First-principles data

DFT (PBE) predicts that rhombohedral Al2NP (R3m, No. 160) (-0.75% (0001) biaxial strain) has a volume of 15.1 A^3/atom.
DFT (PBEsol) predicts that rhombohedral AgNbS3 (R3c, No. 161) has a volume of 19.6 A^3/atom.
PET-MAD-S 1.6 (machine-learned potential) gives monoclinic ordered In0.75Al0.25N (Pm, No. 6) (-2.25% strain applied along the [010] axis) a volume of 14.0 A^3/atom.
SevenNet-l3i5 (machine-learned potential) gives orthorhombic Ba3O9Ti2Zr (Pmm2, No. 25) (at a pressure of 2.5 GPa) a volume of 13.9 A^3/atom.
DFT (PBEsol) predicts that trigonal Hf2MoN4Zr (P3m1, No. 156) has a volume of 11.4 A^3/atom.
DFT (PBEsol) predicts that monoclinic ordered Hf0.5Ti0.5VSi2 (Pm, No. 6) has a volume of 14.3 A^3/atom.
DFT (PBEsol) gives Na3In (I4/mmm) (at 6 GPa) a volume of 22.6 A^3/atom.
DFT (PBE) gives Mo2GeSn (P3m1) a volume of 20.6 A^3/atom.
SCAN gives aluminum antimonide (AlSb) a volume of 29.4 A^3/atom. When AlSb (F-43m) is measured, the volume is 28.86 Å³/atom (diffraction).
DFT (LDA) predicts that orthorhombic ordered In0.5Al0.5 (Cmmm, No. 65) has a volume of 21.1 A^3/atom.
DFT (LDA) gives cubic ZrO2 (Fm-3m) (at 6 GPa) a volume of 10.4 A^3/atom. In experiments on ZrO2 (Fm-3m) at ambient pressure, the volume is 11.34 Å³/atom (diffraction).
DFT (PBEsol) gives HfZrSi2O8 (Pmm2) a volume of 11.2 A^3/atom.